First-principles data

* (100)-oriented La2Sb surface [I4/mmm, tetragonal], 9.1 Å thick layer: DFT-PBEsol E_vac − EF 2.9 eV
* InGa3Al2N6 [P3m1, trigonal], neutral N monovacancy (site 4 of 6), 36-atom simulation cell: DFT-PBEsol mean outward displacement of first-shell atoms from the defect site -0.013 Å, displacement d_max of the most displaced host atom 0.292 Å
* Ti2HfCN2 [P3m1, trigonal], neutral Ti monovacancy (next to 6 N), 24-atom supercell at +2.4% (0001) epitaxial strain: DFT-PBEsol mean outward displacement of first-shell atoms from the defect site 0.103 Å, displacement d_max of the most displaced host atom 0.105 Å
* (111)-oriented vacancy-ordered double perovskite Rb2PtI6 surface, 19.3 Å thick layer: DFT-r2SCAN surface formation energy 0.1 J m-2
* (11-20)-oriented InAlSb2 surface [R3m, rhombohedral], 6.7 Å thick layer: DFT-r2SCAN calculated bandgap energy 0.2 eV
* Ti2GaC MAX phase [P63/mmc], neutral O interstitial, 32-atom cell, from the pure elements: SevenNet-0 (machine-learned potential) E_form -2.6 eV
* BiSbTe3 [R3m, rhombohedral], two-dimensional structure, 1 layer thick: PBE+D3(BJ) average nearest-neighbor distance 3.051 Å, thickness d from the bottommost to the topmost atom 7.495 Å, lattice parameter a 4.292 Å
* (0001)-oriented 4H-C surface, H-passivated thin film, t = 16.5 Å: MACE-MPA-0 (machine-learned potential) E_surf with the bulk solid and H2 molecules as reference states -1.808 J m-2
* (100)-oriented In2TeS surface [Pmn21, orthorhombic], 8.4 Å thick layer: DFT-PBE (remark: doubtful: it includes the strain energy of another functional's geometry) surface formation energy 0.2 J m-2
* Si: WC calculated width of the largest electronic gap close to EF 0.492 eV, calculated energy gap between occupied and unoccupied states 0.492 eV; vs expt.: band gap 1.1 eV (crystalline)
* WSiC2 [P3m1, trigonal], neutral Si antisite on the C site (next to 1 Si and 3 W), 32-atom cell, μi = μi(pure element): DFT-PBE E_form 1.5 eV
* RuNi [R-3m, rhombohedral], Pt replacing Ni, 1 out of 16: SCAN density of electronic states g(E) within roughly 0.4 eV on either side of the Fermi level 1.231 states/eV per atom
* (10-10)-oriented PdTe2 surface [P-3m1, trigonal], 10.6 Å thick layer: DFT (LDA) E_vac − EF 5.0 eV
* kyanite (Al2SiO5), Ge replacing Al (site 3 of 4), 1 out of 8: DFT-r2SCAN total spin moment per cell 1 Bohr magnetons, largest local spin magnetic moment μ_spin 0.390 Bohr magnetons
* M'-type YTaO4: HSE06@PBE calculated width of the largest electronic gap close to EF 5.939 eV, calculated energy gap between occupied and unoccupied states 5.939 eV; vs expt.: optical gap 5.1 eV (at an unstated temperature, from absorption and luminescence, on a powder)
* AgSe, (110)-oriented slab, t ≈ 10 Å, outermost Se atoms replaced with Te: DFT-PBEsol density of electronic states g(E) within roughly 0.2 eV on either side of the Fermi level 0.843 states/eV per atom